Computed values

| formula | symmetry | case | theory | remark | calculated bandgap [eV] | observed |
|---|---|---|---|---|---|---|
| AlBN₂ | Amm2 | at 2 GPa | HSE06@PBE | - | 4.50 | - |
| antifluorite Li₂Se | - | - | HSE06@PBE | - | 3.81 | - |
| HfSSe | R3m | - | PBE | - | 0.34 | - |
| CaMgH4 | P21/m | -2.25% biaxial strain in the (010) plane, other dimensions held | LDA | doubtful: it relaxed to a cell whose proportions differ from the given one's by over 8% | 1.87 | - |
| WMo₂Al | Ama2 | +2.4% uniaxial strain along [001], other dimensions held | r²SCAN | - | 0.00 | - |
| AuGaGeTe₄ | Aem2 | - | PBEsol | - | 0.00 | - |
| Ti₂Mo₂CN₃ | P3m1 | -1.5% uniaxial strain along [0001] | optB88-vdW | - | 0.00 | - |
| hexagonal BaTiO3 | P63/mmc | +2% uniaxial strain along [0001], other dimensions held | PBE | - | 1.87 | BaTiO3 (P4mm): band gap = 3.2 eV (undoped) |
| LiCH₃S₃ | Pna2₁ | - | HSE06@PBE | - | 3.63 | - |
| InGaPAs | Pmm2 | -0.75% biaxial strain in the (001) plane | HSE06 | - | 0.92 | - |
| WSeTe | - | sheet | HSE06@PBE | - | 1.62 | - |
| YNbN₂S | P6̄m2 | -0.5% uniaxial strain along [0001] | PBEsol | - | 0.17 | - |
| Cu₂HgSiSe₄ | I4̄ | - | PBEsol | - | 0.00 | - |
| NaAgIn2S4 | C2/m | at 1 GPa | HSE06@PBE | - | 2.03 | - |
| V₃PdCu₃Mg | P4mm | on the lattice of V3PdCu3Zn | LDA | - | 0.00 | - |
| GeBiSb₃Te₇ | P3m1 | +0.75% biaxial strain in the (0001) plane | rev-vdW-DF2 | doubtful: the gap is so narrow that the bands may be crossed or inverted | 0.14 | - |
| ordered Ge₀.₂₅Si₀.₇₅O₂ | C2 | -2.4% biaxial strain in the (100) plane | LDA | - | 4.67 | - |
| Ga₂AlN₃ | P3m1 | - | GW (G₀W₀@PBE) | - | 3.61 | Ga2AlN3 (alloy, P63mc): band gap = 4.09 eV (film, photoluminescence peak) |
| In₆Se₇ | P2₁/m | +2% uniaxial strain along [100] | HSE06 | doubtful: the step to a band edge, which was taken from another method's bands, may not hold here | 0.67 | unstrained In6Se7 (P21/m): band gap = 0.77 eV (20 K, microtransmittance) |
| LuGe₂ | Cmmm | +2% biaxial strain in the (100) plane, other dimensions held | PBEsol | - | 0.00 | unstrained LuGe2 (ZrSi2 type, Cmcm): band gap = 0 eV (a metal, no gap) |
| PbTiO₃ | Amm2 | +1.5% biaxial strain in the (001) plane | LDA | - | 2.18 | - |
| MoS₂ | - | atomically thin sheet | PBEsol | - | 1.82 | - |
| Sr₃V₂O₈ | R3̄m | +2.4% uniaxial strain along [0001] | HSE06 | - | 5.21 | unstrained Sr3V2O8 (rhombohedral, R-3m): optical gap = 3.85 eV (fundamental absorption boundary, optical absorption) |
| ordered Ge₀.₁Si₀.₉ | Cm | - | r²SCAN | - | 0.76 | - |